Simulation summary

Calculations on NaVH4 (space group P4mm) with r2SCAN meta-GGA yield a mean atomic volume of 8.4 Å^3/atom.

Calculations on cubic germanium telluride with r2SCAN+rVV10 yield a mean atomic volume of 26.3 Å^3/atom. As measured, GeTe (Fm-3m) has a volume of 26.81 Å³/atom (diffraction).

With r2SCAN meta-GGA, we obtain for La4NiSb4 (space group Immm) a mean atomic volume of 31.6 Å^3/atom.

Calculations on paramontroseite vanadium dioxide (space group Pnma) with r2SCAN meta-GGA yield a mean atomic volume of 10.6 Å^3/atom. Experiment gives it a volume of 11.21 Å³/atom (diffraction).